First-principles data

Task: estimate the PBEsol result for Al2C4Nb3Ti3 (space group #164).
Answer: V/N 12.8 Å³ per atom

Task: estimate the GFN1-xTB (tight binding) result for Ga3AlO6 (space group Cm) (+0.5% biaxial strain in the (100) plane).
Answer: V/N 11.1 Å³ per atom

Task: estimate the MACE-MPA-0+D3(BJ) (machine-learned potential) result for berlinite AlO4P (space group #154) (at 15 GPa).
Answer: V/N 10.0 Å³ per atom
Experiment gives AlO4P (P3221) at ambient pressure a volume of 12.88 Å³/atom (298 K, diffraction).

Q: What does r2SCAN give for HfN4Nb2Ta (space group #10) (at 5 GPa)?
A: The V/N is 10.8 Å³ per atom.

Task: estimate the SevenNet-0 (machine-learned potential) result for Ba2BiO6Ta (space group #123).
Answer: V/N 16.3 Å³ per atom

Task: estimate the PBEsol result for wurtzite InP (-1% (11-20) biaxial strain).
Answer: V/N 25.0 Å³ per atom
Experiment gives unstrained InP (F-43m) a volume of 25.27 Å³/atom (diffraction).

Q: What does r2SCAN give for AsNi3 (space group #194)?
A: The V/N is 11.2 Å³ per atom.

Task: estimate the PBE result for Al3CuIn2O8 (space group #8) (+1.6% (001) biaxial strain).
Answer: V/N 11.6 Å³ per atom

Task: estimate the MACE-MPA-0 (machine-learned potential) result for CdSiO3 (space group C2/m) (-1.5% biaxial strain in the (100) plane).
Answer: V/N 12.3 Å³ per atom
In experiments on unstrained CdSiO3 (P21/c), the volume is 12.62 Å³/atom (293 K, diffraction).

Q: What does r2SCAN give for N5Ti3Zr2 (space group #12)?
A: The V/N is 10.6 Å³ per atom.

Task: estimate the PET-MAD-S 1.6 (machine-learned potential) result for IrPtReV (space group #25).
Answer: V/N 14.1 Å³ per atom

Q: What does PET-OMat-S (machine-learned potential) give for C8Hf7Zr (space group #12)?
A: The V/N is 12.6 Å³ per atom.

Task: estimate the PBE result for MoW7 (space group #12) (+1% (001) biaxial strain).
Answer: V/N 16.3 Å³ per atom

Q: What does MACE-MPA-0 (machine-learned potential) give for MnNbP2 (space group #164)?
A: The V/N is 14.2 Å³ per atom.

Task: estimate the rev-vdW-DF2 result for AsISn2 (space group #26) (-0.8% [001] uniaxial strain).
Answer: V/N 31.5 Å³ per atom

Q: What does PET-OMat-S (machine-learned potential) give for TiTa2Al9 (space group Fmmm)?
A: The V/N is 15.9 Å³ per atom.

Task: estimate the PET-OMAD-S+D3(BJ) (machine-learned potential) result for Ga4SSe3 (space group #156).
Answer: V/N 22.2 Å³ per atom

Q: What does PET-OMat-S (machine-learned potential) give for GeMoSi3V (space group #38)?
A: The V/N is 13.7 Å³ per atom.

Q: What does PBEsol give for double perovskite Ba2MoO6Zn (at 8 GPa)?
A: The V/N is 12.5 Å³ per atom.

Task: estimate the PBEsol result for Al4N5Y (space group #87).
Answer: V/N 9.7 Å³ per atom

Q: What does PET-OMAD-S (machine-learned potential) give for BeLiSb (space group #186)?
A: The V/N is 16.5 Å³ per atom.
As measured, it has a volume of 16.78 Å³/atom (diffraction).

Q: What does PET-MAD-S 1.6 (machine-learned potential) give for GeSiO4 (space group Cmmm) (+1% uniaxial strain along [010])?
A: The V/N is 8.6 Å³ per atom.

Task: estimate the GFN1-xTB (tight binding) result for SiGe (space group Pmma) (+1% biaxial strain in the (010) plane).
Answer: V/N 23.4 Å³ per atom

Task: estimate the rev-vdW-DF2 result for MgPbO2 (space group P4mm).
Answer: V/N 18.0 Å³ per atom

Q: What does PET-OMAD-S (machine-learned potential) give for Pb2TiNbSe6 (space group P-3m1)?
A: The V/N is 24.0 Å³ per atom.

Task: estimate the MACE-MPA-0 (machine-learned potential) result for AsPdSi (space group #216).
Answer: V/N 17.9 Å³ per atom

Task: estimate the optB88-vdW result for Se2SnZn (space group #74).
Answer: V/N 27.8 Å³ per atom

Task: estimate the PET-OMat-S (machine-learned potential) result for SnSiGe2 (space group P3m1) (+1.6% biaxial strain in the (0001) plane).
Answer: V/N 26.5 Å³ per atom

Task: estimate the r²SCAN+D3(BJ) result for Mg2Pb (space group #225) (-2% [110] uniaxial strain).
Answer: V/N 26.0 Å³ per atom
In experiments on unstrained Mg2Pb (Fm-3m), the volume is 26.62 Å³/atom (diffraction).

Q: What does PBE give for HfN2Ti (space group #12) (+0.8% (001) biaxial strain)?
A: The V/N is 10.9 Å³ per atom.

Task: estimate the PBEsol result for CrMoN2 (space group #187) (remark: not the ground state).
Answer: V/N 8.9 Å³ per atom

Task: estimate the PBEsol result for LaMnSi (space group #129) (moments aligned ferromagnetically).
Answer: V/N 19.8 Å³ per atom